Experimentally, Mo3Fe2O8 (P63mc) has a band gap of 1.0 eV (polar hexagonal A2Mo3O8 (kamiokite type), single crystal, optical transmittance). r2SCAN+D4 gives kamiokite (Mo3Fe2O8) a calculated band gap E_g of 0.00 eV. r²SCAN predicts that CeCoIn5 (P4/mmm) has a site-resolved spin magnetic moment of Co of 1.08 μ_B. As measured, InAs (F-43m) has a shear modulus of 28 GPa, a Young's modulus of 74 GPa, a Poisson's ratio of 0.3, a C11 of 83.29 GPa (zinc blende, 300 K) and a C12 of 45.26 GPa (zincblende, 298 K, n-type, ultrasound). r2SCAN0 predicts that InAs has a rigidity modulus μ of the isotropic aggregate of 32.6 GPa, a Young's modulus of a randomly oriented polycrystal of 83.7 GPa, a polycrystalline Poisson's ratio ν of 0.283, a C11 of 93.2 GPa, a C12 of 50.1 GPa and a C13 of 50.1 GPa. In experiments on Cr2MgO4 (Fd-3m), the optical gap is 1.95 eV (nanostructure, diffuse reflectance). PBE+U gives CaTi2O4-type Cr2MgO4 a calculated direct band gap of 2.58 eV.